Calculated properties

- Hf4Cr2CN5 (No. 164), Va(C)× center, simulation box of 48 atoms: HSE12s total spin magnetic moment of the cell 22.23 μB, maximum local spin moment 2.724 μB
- BaCaAs2 (No. 189): PET-OMat-S (machine-learned potential) C44 18.63 GPa, highest Gamma-point phonon wavenumber of the calculated cell 240.4 cm⁻¹, CaAs–BaAs mixing energy (P-62m endmembers as reference) 28.65 meV atom⁻¹, Poisson's ratio (Hill) 0.290, longitudinal wave velocity of the polycrystalline aggregate 3.828 km/s, transverse sound velocity vt of the polycrystalline aggregate 2.083 km/s
- β-sodium gallate(010) surface, 7.2 Å thick film: DFT-r2SCAN surface energy γ 1.24 J/m²
- HfGeTe, (100) film, about 10 Å thick, with Si for the outermost Ge: DFT-r2SCAN density of states N(E) averaged over approximately EF ± 0.2 eV 0.291 states/eV per atom
- Nb2VCN2 (No. 156), N(i)× center, simulation box of 48 atoms: DFT-r2SCAN density of states N(E) averaged over approximately EF ± 0.4 eV 0.395 states/eV per atom
- Rb2SeCl6 (No. 225), Cl(Se)× center, simulation box of 36 atoms: DFT-PBEsol computed largest eigenvalue gap in the neighborhood of the Fermi level 0.771 eV, computed energy separation between the highest filled and lowest empty states 0.180 eV
- potassium borohydride(001) surface (No. 137), 16.3 Å thick film: DFT-HSE06 computed band gap Eg 6.93 eV
- Cd2Zn2S3Te (Pm): HSE12 computed largest eigenvalue gap in the neighborhood of the Fermi level 1.934 eV, computed energy separation between the highest filled and lowest empty states 1.934 eV
- MgBeSe2 (No. 122), I(Se) center, 1/16 substitution: TASK computed largest eigenvalue gap in the neighborhood of the Fermi level 3.711 eV, computed energy separation between the highest filled and lowest empty states 0.000 eV
- PbSnSTe (No. 2): DFT-r2SCAN a-axis length 4.370 Å, unit cell dimension b 7.525 Å, c lattice constant 7.580 Å
- Fr3OI (P63/mmc), (10-10) surface, 7.0 Å film: LDA (VWN) (remark: doubtful: it includes the strain energy of another functional's geometry) surface energy γ 0.12 J/m²
- Ca2Al2O5 (Ima2), Ta substituting for Ca, 1 in 8: DFT-r2SCAN total spin magnetic moment of the cell 1 μB, maximum local spin moment 0.412 μB
- GaAlTeS (P3m1), Bi substituting for Te, 1 in 9: rVV10 (remark: doubtful: the moment doesn't fit the electron count, so bands are partly filled on this k-mesh) total spin magnetic moment of the cell 0.555 μB, maximum local spin moment 0.088 μB
- CaMg14Hf (No. 187), Li(Mg) center (next to 2 Ca and 10 Mg), 1/28 substitution: r2SCAN+SOC density of states N(E) averaged over approximately EF ± 0.4 eV 0.513 states/eV per atom
- SrTi4O8 (No. 166), Hf(Ti) center (site 1 of 2), 1/8 substitution: DFT-r2SCAN density of states N(E) averaged over approximately EF ± 0.4 eV 0.604 states/eV per atom
- MgHf2Ni4Al(11-20) surface (No. 164), 10.3 Å thick film: MACE-MPA-0 (machine-learned potential) surface energy γ 1.69 J/m²
- Cu2ZnGeTe4 (I-42m), Sn substituting for Ge, 1 in 4: DFT-PBEsol ΔE_sub -0.23 eV
- barite-type potassium tetrafluoroborate: DFT-HSE06 mean atomic volume 14.3 Å3/atom [expt.: volume 13.90 Å³/atom (diffraction)]
- TaRu2In(110) surface (No. 225), 6.7 Å thick film: BEEF-vdW (remark: doubtful) density of states N(E) averaged over approximately EF ± 0.2 eV 0.866 states/eV per atom
- CrIr (P4/mmm), (101) surface, 8.6 Å film: vdW-DF3-opt1 density of states N(E) averaged over approximately EF ± 0.2 eV 1.066 states/eV per atom
- CmCl3(10-10) surface (No. 176), 19.1 Å thick film: PBEsol+U maximum local spin moment 6.762 μB
- SnSiGe2 (No. 1), Si(Ge)× center (site 6 of 8), simulation box of 32 atoms: HSE03 computed largest eigenvalue gap in the neighborhood of the Fermi level 0.516 eV, computed energy separation between the highest filled and lowest empty states 0.516 eV
- AgInSTe (No. 9): DFT-PBEsol mean atomic volume 28.0 Å3/atom
- SnGe7SeTe7 (No. 1): DFT-PBEsol a-axis length 4.166 Å, unit cell dimension b 7.378 Å, c lattice constant 14.46 Å
- Y4Zn4AlPb (No. 83): r2SCAN+SOC (remark: doubtful: it includes the strain energy of another functional's geometry) ΔEf -0.50 eV atom⁻¹
- TaMo2MnRu2 (No. 139): DFT-HSE06 (remark: doubtful: it includes the strain energy of another functional's geometry) ΔEf 0.26 eV atom⁻¹
- LuFe2 (No. 194): DFT-PBEsol a-axis length 4.951 Å, c lattice constant 8.085 Å
- RbScF2Cl2 (P4/mmm), neutral Rb vacancy, 24-atom cell: DFT-PBEsol total spin magnetic moment of the cell 0.918 μB, maximum local spin moment 0.097 μB
- LaCrP2O8 (No. 147), Si(P) center, 1/6 substitution: DFT-PBEsol total spin magnetic moment of the cell 8 μB, maximum local spin moment 2.192 μB
- Ca5Au2Sn (No. 69), Pt(Au) center, 1/8 substitution: TM density of states N(E) averaged over approximately EF ± 0.4 eV 0.636 states/eV per atom
- antiperovskite rubidium auride oxide, Cd(Au) center, 1/7 substitution: DFT-r2SCAN ΔE_sub 1.27 eV
- La4YIn5 (No. 123): EV93 density of states N(E) averaged over approximately EF ± 0.2 eV 0.537 states/eV per atom